Simulation summary

Calculations on Cd2MgCaSr2Sb2As2 [Cm] with HSE06 yield a density of 5.099 g/cm³, a mean distance to the nearest neighbour of 2.917 Å, a lattice constant a of 17.96 Å, a lattice constant b of 4.452 Å, a lattice constant c of 6.987 Å and a β of the conventional cell of 90.47 °.

Calculations on CuHg2GaS4 [I-42m] with PBEsol yield a volume of 21.9 Å³/atom.

With PBEsol, we obtain for Rh3Ir3Hf4 [Cmmm] (superlattice with 1/1 periodicity) a volume of 16.4 Å³/atom.

With PBEsol, we obtain for CuLiSrO2 [Imma] (superlattice with 1/1 periodicity) a volume of 13.9 Å³/atom.

With SevenNet-l3i5 (machine-learned potential), we obtain for NiMnPdCo [R-3m] (superlattice with 2/2 periodicity) a formation energy of 0.12 eV/atom.

Calculations on W4TaZrHf2Si4 [Amm2] (superlattice with 1/1 periodicity) with MVS yield a density of states within about 0.4 eV of the Fermi level of 0.588 states/eV per atom.

Calculations on Cu2AlFeS4 [I-4] with r2SCAN yield a largest spin moment on one atom of 3.588 μB.

With MS-B86bl, we obtain for TaTi [P4/nmm] (4 + 4 superlattice) a volume of 17.6 Å³/atom.

Calculations on Bi2Ag2Sr2Se3S3 [P-1] (superlattice with 2/2 periodicity) with PBEsol yield a hole mass (harmonic mean over directions) of 1.276 m_e.

With HSE06, we obtain for Hf2Zr2C3S [Cmmm] (1 + 1 superlattice) a density of states within about 0.4 eV of the Fermi level of 0.204 states/eV per atom.

With r²SCANh, we obtain for In2SeS [P2/m] (1 + 1 superlattice) a theoretical band gap of 1.92 eV.

Calculations on CuCo4Ta [F-43m] with MS2 yield a reflectance at 589 nm of 63.26 %, a refractive index at 589 nm of 3.578, an extinction coefficient at 589 nm of 4.242, a refractive index at 193 nm of 1.016 and an extinction coefficient at 193 nm of 2.287.

With PBEsol, we obtain for Cu6SrBaSi2 [P21/m] (superlattice with 2/2 periodicity) a volume of 17.7 Å³/atom.

With r2SCAN, we obtain for NbHfSi2C4 [Pm] (superlattice with 2/2 periodicity) a theoretical band gap of 0.00 eV.

Calculations on NiCo [P4/nmm] (superlattice with 2/2 periodicity) with LDA yield a volume of 10.0 Å³/atom.

Calculations on A15 AlNb3 with r2SCAN yield a formation energy of -0.23 eV/atom. As measured, it has a formation enthalpy of -77 kJ/mol, or -0.2 eV/atom (powder, 298 K, Knudsen effusion vapour pressure).